Formula & Space group & Case & Theory & Result & measured \\
\hline
CsBr3 & R-3m & - & hybrid DFT (HSE06) & computed VBM–CBM gap 3.4 eV & - \\
Y$_{4}$N$_{2}$STe$_{2}$ & C2/m & - & PET-MAD-S 1.6 (machine-learned potential) & formation energy -2.0 eV atom⁻¹ & - \\
In3GaAl2As6 & C222 & - & MS0 & harmonic average of the effective mass of holes over crystal directions 0.132 m_0 & - \\
CrV$_{2}$CN$_{2}$ & Fmmm & - & DFT-PBEsol & lattice constant a 4.065 angstrom; length of lattice vector b 4.068 angstrom; unit cell dimension c 12.35 angstrom; D$_{calc}$ 6.309 g cm⁻³; average nearest-neighbor distance ⟨d$_{NN}$⟩ 1.977 angstrom & - \\
C2H6Br2SSe & P21/c & at 0.5 GPa & DD-r2SCANH & computed smallest direct gap 4.179 eV & - \\
cubic KCdF3 & Pm-3m & - & PBEsol+D3 & cell volume per atom 17 Å³/atom & KCdF3 (Pnma): volume 16.13 Å³/atom (diffraction) \\
Co$_{2}$Al$_{3}$ & P$\bar{3}$m1 & (11$\bar{2}$0) biaxial strain, ε$_{∥}$ = +2%, ε$_{⊥}$ = 0 & DFT-PBEsol & electronic density of states near the Fermi level (within about 0.2 eV) 0.823 states/eV per atom; strain energy per atom 11.25 meV per atom; mean in-plane stress σ$_{∥}$ (positive = tensile) 6.499 GPa & - \\
vacancy-ordered double perovskite Rb2PtCl6 & Fm-3m & - & hybrid DFT (HSE06) & computed smallest direct gap 3.277 eV & - \\